Formula	Symmetry	System	Functional	Remark	Result	measured
Ba3 Ni4 Si16	I4/mmm	-	PBE	-	computed band gap on the k-point mesh, which may exceed the true gap (0 if below 0.1 eV) 0.00 eV	-
Hf3Zr2C4N	R3m	-	PBEsol	-	unit-cell parameter a 3.265 Å; cell length c 39.90 Å; D$_{calc}$ 10.55 g/cm3; mean NN distance 2.284 Å	-
Hg1 Se1 Te2 Zn2	P3m1	at 6 GPa	Stillinger-Weber (force field)	-	volume per atom 25.7 Å³/atom	-
Fe7Ni	Im-3m	+3% uniaxial strain along [110], other dimensions held	MACE-MPA-0 (machine-learned potential)	-	energy difference ΔE with respect to the unstrained lattice 10.69 meV per atom; axial stress under uniaxial loading (tensile positive) 9.436 GPa	-
Cs2 Ni1 O2	I4/mmm	-	HSEsol	-	total magnetic moment per atom 0.40 μB per atom	-
Ga1 Se4 Ta1	P2/m	-	rev-vdW-DF2	-	density of states within about 0.2 eV of the Fermi energy 0.281 states/eV per atom	-
Cr3 Hf3 N8 Nb2	Pm	+1.5% biaxial strain in the (100) plane	PBEsol	-	volume per atom 10.3 Å³/atom	-
Rb2Zr2O5	P4/mmm	-	PBEsol	-	single-crystal elastic constant C33 102.8 GPa; single-crystal elastic constant C44 35.91 GPa; Poisson's ratio (Voigt–Reuss–Hill average) 0.306; longitudinal acoustic velocity (polycrystalline average) 5.450 km/s; transverse acoustic velocity v$_{T}$ in polycrystalline form 2.883 km/s; θ$_{D}$ from the mean sound velocity 377.2 K	-
NaCl-type strontium monotelluride	-	+1.5% biaxial strain in the (001) plane	PBEsol	-	hole eff. mass (directional harmonic avg.) 0.333 m0; energy difference ΔE with respect to the unstrained lattice 4.363 meV per atom; mean in-plane normal stress in the tension-positive convention 1.279 GPa	-
Al2 N1 P1	P-6m2	-	TASK	-	computed bandgap 1.83 eV	-
Ru2IrNi	P-6m2	-	PBEsol	-	product of resistivity and electron mean free path along the c direction 6.394 10⁻¹⁶ Ω m²	-
lutetium orthotantalate	P2/c	-	r2SCAN	-	frequency of the lowest Γ-point optical mode (negative values denote imaginary frequencies) 93.02 cm^-1	-
Ag1 Al1 Cu1 Pt1	Pmmm	+1% uniaxial strain along [010]	MACE-MPA-0 (machine-learned potential)	-	energy difference ΔE with respect to the unstrained lattice 0.379 meV per atom; axial stress under uniaxial loading (tensile positive) 0.836 GPa	-
Fe3 Mn1 Pt2	P4/mmm	-	PET-OMat-S (machine-learned potential)	without LO-TO splitting	top zone-centre optical mode 265 cm^-1	-
Br3 I3 K2 Te1	R3m	-	PBEsol	-	unit-cell parameter a 7.919 Å; cell length c 19.12 Å; D$_{calc}$ 3.963 g/cm3; mean NN distance 2.998 Å	-
Co6 Mo1 Ti1	P4/mmm	-	SevenNet-0 (machine-learned potential)	-	single-crystal elastic constant C44 79.97 GPa; Poisson's ratio (Voigt–Reuss–Hill average) 0.372; longitudinal acoustic velocity (polycrystalline average) 5.466 km/s; transverse acoustic velocity v$_{T}$ in polycrystalline form 2.467 km/s; θ$_{D}$ from the mean sound velocity 365.6 K	-
B1 C2 Li2	I4/mmm	-	optB88-vdW	doubtful: it includes the strain energy of another functional's geometry	ΔH$_{f}$ 0.56 eV per atom	-
tantalum monophosphide	P-6m2	on the lattice of MoP	r2SCAN	-	mean NN distance 2.454 Å; Ta-site bond length averaged over the 6 nearest neighbours 2.454 Å	-
As1 Bi1 Ca1 Mg2	P3m1	-	PBEsol	-	D$_{calc}$ 4.742 g/cm3; mean NN distance 2.816 Å; unit-cell parameter a 4.534 Å; cell length c 7.329 Å; As-site bond length averaged over the 7 nearest neighbours 2.891 Å	-
Ag1 Cl6 Cs2 Y1	I4/mmm	-	GLLB-SC	-	computed bandgap 6.51 eV	-
C2 Si1 Sn1	P6$_{3}$mc	P3m1 order with 50% unlike pairs	PBE+D3	doubtful: it includes the strain energy of another functional's geometry	ΔE relative to the P3m1 ordered structure (25% unlike pairs) -9.365 meV per atom	-
ZrCo2	Fd-3m	-	MACE-MPA-0 (machine-learned potential)	-	volume per atom 13.9 Å³/atom	volume = 13.89 Å³/atom (diffraction)
Ag1 Cl2 Cu1	P3m1	+2.4% biaxial strain in the (0001) plane	GFN1-xTB (tight binding)	-	computed direct gap E$_{g}$,dir 1.778 eV	-
wurtzite cadmium(II) telluride	-	-	r2SCAN	-	bulk elastic modulus 40 GPa	CdTe (zincblende, F-43m): bulk modulus = 42.4 GPa